Calculated properties

cubic RbGeI3 (on the lattice of CsGeI3) was studied in HSE06@PBE, where its computed band gap equals 0.84 eV.

Within PBE0+D3(BJ), Hg6S2Se3Te (P3m1, #156) is found to have a computed band gap of 0.00 eV.

ordered Ba0.5Sr0.5HfO3 (P4/mmm, #123) (+0.8% biaxial strain in the (001) plane) was studied in DFT-PBE, where its computed band gap equals 3.60 eV.

hcp Ru (P6_3/mmc, #194) (-1.6% biaxial strain in the (10-10) plane) was studied in DFT-PBE, where its computed band gap equals 0.00 eV. Measurements on unstrained Ru (P63/mmc) find a band gap of 0 eV (a metal, no gap).